Calculated properties

According to HSE03, AlTaO4 (space group C2/c) (remark: doubtful) has a cell volume per atom of 9.5 Å3/atom. In experiments on AlTaO4 (C2/m), the volume is 11.73 Å³/atom (diffraction). According to rigid-ion Morse (force field), polar orthorhombic ZrO2 (-1% biaxial strain in the (010) plane) has a cell volume per atom of 11.3 Å3/atom. Experimentally, unstrained ZrO2 (Pca21) has a volume of 11.28 Å³/atom (diffraction). According to LDA, MgV2S6 (space group C2/m, monoclinic) (remark: doubtful: it includes the strain energy of another functional's geometry) has a ΔHf of -0.77 eV atom⁻¹. According to vdW-DF2, AlB4N5 (space group I-4, tetragonal) (+3% biaxial strain in the (001) plane) has a calculated smallest valence-to-conduction band gap at the same k-point of 5.654 eV. At the PBEsol level, KLaTi2O6 (space group C2/m, monoclinic) (+2% uniaxial strain along [010]) shows a total energy per atom referenced to zero strain of 3.056 meV atom⁻¹ and an applied uniaxial stress (σ > 0 for tension) of 2.934 GPa. At the PBEsol level, MgZn3Te4 (space group P-43m, cubic) (-3% biaxial strain in the (110) plane) shows a total energy per atom referenced to zero strain of 13.36 meV atom⁻¹ and a mean in-plane stress (negative in compression) of -2.428 GPa. At the GAM level, RbCd2BO3Cl2 (space group R32, rhombohedral) shows a mean electronic dielectric constant ε∞ of 2.458, a static refractive index n(0) averaged over directions of 1.568 and a birefringence Δn (ne − no) of -0.008. At the rVV10 level, TiPtS3Se (space group P3m1, trigonal) shows a C33 of 39.94 GPa, a C44 of 15.22 GPa and a Poisson's ratio νH in the Hill approximation of 0.256. At the vdW-DF-cx level, Hf2NbSe6 (space group R-3) shows a ΔHf of -1.14 eV atom⁻¹. According to HSE06+D3(BJ), CuAlSe2 (space group Pm) (at 0.5 GPa) has a cell volume per atom of 19.6 Å3/atom. In the lab, CuAlSe2 (I-42d) at ambient pressure shows a volume of 21.54 Å³/atom (diffraction). At the HSE06 level, CdHg2BeS4 (space group Cm, monoclinic) shows a mean distance d_avg of the 4 nearest atoms from the Be site of 2.192 Å. According to r²SCAN, Al2AsSb (space group Pmn21) (on the lattice of Ga2AsSb) has an avg. NN distance rNN of 2.500 Å and a mean distance d_avg of the 4 nearest atoms from the Al site of 2.558 Å.